First-principles data

When unstrained CdS (P63mc) is measured, the band gap is 2.42 eV. wurtzite cadmium monosulfide (P6$_{3}$mc, #186) (+2% uniaxial strain along [11-20], other dimensions held) was studied in HSE, where its calculated minimum direct band gap equals 1.924 eV.
Within r²SCAN, Lu$_{2}$OSeF$_{2}$ (R$\bar{3}$m, #166) (+1% biaxial strain in the (11-20) plane) is found to have a calculated minimum direct band gap of 3.146 eV.